DFT results

* orthorhombic B3Bi3InP (Pmm2, #25): PET-OMAD-S (machine-learned potential) heat of formation 0.54 eV per atom
* hcp tantalum: DFT-r2SCAN N(E) within ~0.2 eV of EF 1.249 states/eV per atom, relative total energy (Cccm phase taken as zero) 207.9 meV per atom
* Cu4Cd2Ge2SeSTe6 (Cm): DFT-HSE06 calculated lowest direct bandgap 0.830 eV
* orthorhombic CaGd3Se4 (Cmmm, #65): DFT-PBEsol (remark: not the ground state) N(E) within ~0.2 eV of EF 1.166 states/eV per atom, spin polarization ratio near the Fermi energy -68.97 %, VRH shear modulus G 43.25 GPa, polycrystalline Young's modulus (Hill) 107.7 GPa, highest spin magnetic moment among all atomic sites 6.807 μ_B, polycrystalline Poisson's ratio ν (Hill average) 0.245
* trigonal Al2Bi3Ga (P3m1, #156), on the lattice of GaAl2Sb3: DFT-r2SCAN mean distance to the closest neighbouring atom 2.669 angstrom, average distance from the Bi site to its 4 nearest neighbors 2.670 angstrom
* hexagonal GeMnSc (P-62m, #189): optPBE-vdW cell volume per atom 16.5 Å³/atom
* orthorhombic titanium triselenide (Cmcm, #63): r2SCAN+D3(BJ) cell volume per atom 21.9 Å³/atom
* tetragonal CoGa3Ni2 (P4/mmm, #123): DFT-PBEsol N(E) within ~0.2 eV of EF 0.554 states/eV per atom, VRH shear modulus G 52.66 GPa, polycrystalline Young's modulus (Hill) 144.2 GPa, single-crystal elastic constant C11 219.1 GPa, single-crystal elastic constant C12 163.8 GPa, single-crystal elastic constant C13 173.8 GPa
* Ag4InGaB2S8 (C2): MACE-MPA-0 (machine-learned potential) VRH shear modulus G 20.26 GPa, polycrystalline Young's modulus (Hill) 55.04 GPa, polycrystalline Poisson's ratio ν (Hill average) 0.358, polycrystalline longitudinal sound velocity 4.443 km s⁻¹, polycrystalline shear wave velocity 2.088 km s⁻¹, ΘD (elastic) 257.9 K
* Mn6GaGe (P-6m2): DFT-PBEsol heat of formation -0.05 eV per atom
* monoclinic CaO8SrZr3 (Cm, #8): DFT-HSE06 density ρ 4.571 g/cm³, mean distance to the closest neighbouring atom 2.120 angstrom, unit-cell parameter a 11.55 angstrom, length of lattice vector b 6.535 angstrom, c-axis lattice parameter 5.451 angstrom, angle between the a and c axes of the conventional cell 110.8 deg
* ScBN2 (Pmma): MACE-MPA-0 (machine-learned potential) (remark: doubtful: it includes the strain energy of another functional's geometry) heat of formation -0.91 eV per atom
* monoclinic BiSbSe3 (C2/m, #12): SG4 (remark: without LO-TO splitting) maximum zone-center phonon frequency (no LO-TO splitting) 188 cm^-1
* tetragonal AlAsGa2P2 (I4/mmm, #139), on the lattice of In2AlP2As: DFT-PBEsol mean distance to the closest neighbouring atom 2.652 angstrom, average distance from the Ga site to its 6 nearest neighbors 2.708 angstrom
* hexagonal Ga2SeTe (P63mc, #186), +1.6% biaxial strain in the (0001) plane, other dimensions held: DFT (LDA) calculated E_gap 0.36 eV; vs observed: GaTe0.5Se0.5 (alloy, monoclinic, C2/m): band gap 1.8 eV (nanostructure, photoluminescence)
* tetragonal CMgNi2Ru (P4/mmm, #123): DFT-HSE06 frequency of the lowest Γ-point optical mode (negative values denote imaginary frequencies) 152.9 cm^-1
* rhombohedral Al4CuPt2 (R-3m, #166): SevenNet-0 (machine-learned potential) heat of formation -0.81 eV per atom
* triclinic C10H24Cu2N4O8 (P-1, #2), at 2 GPa: LDA+U (remark: not the ground state) highest spin magnetic moment among all atomic sites 0.604 μ_B
* triclinic C14H10N4O4 (P-1, #2), at 1 GPa: HSE06+D3 calculated E_gap 4.21 eV
* Sr2CdAsSb (Cmc21): DFT-HSE06 calculated lowest direct bandgap 1.045 eV
* Ge4SeTe3 (Pm): DFT-PBEsol (remark: doubtful: the gap is so narrow that the bands may be inverted) conduction-band effective mass 0.22 mₑ
* monoclinic Bi5La6Sb (C2/m, #12), -0.75% uniaxial strain along [100]: DFT-PBEsol N(E) within ~0.4 eV of EF 0.214 states/eV per atom, E_strained − E_unstrained 0.345 meV per atom, σ (uniaxial, tension positive) -0.401 GPa
* SrSe2 (Pnnm): DFT-HSE06 cell volume per atom 33.6 Å³/atom
* hexagonal Br3HSi (P63, #173), at 2 GPa: HSE06+D3 cell volume per atom 25.9 Å³/atom
* rhombohedral Co4FeNi2 (R3m, #160), -1.5% biaxial strain in the (0001) plane: DFT-PBEsol unit-cell parameter a 2.413 angstrom, c-axis lattice parameter 42.66 angstrom, density ρ 9.467 g/cm³, mean distance to the closest neighbouring atom 2.413 angstrom, shortest Ni nearest-neighbour distance 2.413 angstrom, maximum distance from Ni to its first-shell neighbors 2.466 angstrom
* orthorhombic AlBa3GeSn2 (Imm2, #44), -4.5% uniaxial strain along [100]: r2SCAN+D3(BJ) N(E) within ~0.2 eV of EF 0.496 states/eV per atom, E_strained − E_unstrained 15.50 meV per atom, σ (uniaxial, tension positive) -3.276 GPa
* ScHf2Fe9 (R-3m), +3% biaxial strain in the (0001) plane: DFT-PBEsol N(E) within ~0.4 eV of EF 1.023 states/eV per atom, spin polarization ratio near the Fermi energy -5.53 %, highest spin magnetic moment among all atomic sites 2.011 μ_B, direction-averaged in-plane stress σip (positive for tension) 7.564 GPa
* monoclinic C28H14O6 (P21/c, #14): rVV10 directionally averaged hole effective mass (harmonic mean) 2.675 mₑ
* orthorhombic nickel monoaluminide (Pmmn, #59): r2SCAN-L calculated E_gap 0.00 eV; vs observed: NiAl (CsCl structure, Pm-3m): band gap 0 eV (metallic, no gap)
* tetragonal Nb6Ta (I4/mmm, #139): DFT-r2SCAN cell volume per atom 18.0 Å³/atom
* CdZn4S2Se3 (R3m): mBJ calculated E_gap 2.70 eV
* rhombohedral SSn4Te3 (R3m, #160): DFT-PBEsol (remark: without LO-TO splitting) maximum zone-center phonon frequency (no LO-TO splitting) 184 cm^-1